First-principles data

Task: estimate the HSE06 result for tetragonal LiLa2CuO2S2 (P-4m2).
Answer: energy of formation -2.46 eV per atom

Q: What does optPBE-vdW give for monoclinic Sn5STe4 (C2/m) (remark: doubtful: it includes the strain energy of another functional's geometry)?
A: The energy of formation is -0.34 eV per atom.

Task: estimate the PBEsol result for hexagonal Pb3S2Te (P63mc).
Answer: energy of formation -0.31 eV per atom

Q: What does PET-OMAD-S (machine-learned potential) give for rhombohedral CsSbSeTe (R3m)?
A: The energy of formation is -0.59 eV per atom.

Task: estimate the mBEEF result for tetragonal La2FeIr4Pb3 (P-4m2) (remark: doubtful: it includes the strain energy of another functional's geometry).
Answer: energy of formation -0.21 eV per atom

Task: estimate the optB88-vdW result for tetragonal Li2AlH5 (P4/mmm) (remark: doubtful: it includes the strain energy of another functional's geometry).
Answer: energy of formation -0.20 eV per atom

Task: estimate the BEEF-vdW result for famatinite-type In3GaAs4 (I-42m).
Answer: energy of formation -0.25 eV per atom

Q: What does PBEsol give for D022 TaPd3 (I4/mmm)?
A: The energy of formation is -0.52 eV per atom.
Experiment gives it a formation enthalpy of -144.4 kJ/mol (direct synthesis calorimetry at 1473 K).